Janus SnSSe in P3m1, sheet, 2 layers; HSEsol; theoretical band gap: 1.46 eV; vs experiment: SnSSe (alloy, P-3m1): band gap 1.59 eV (nanostructure, diffuse reflectance)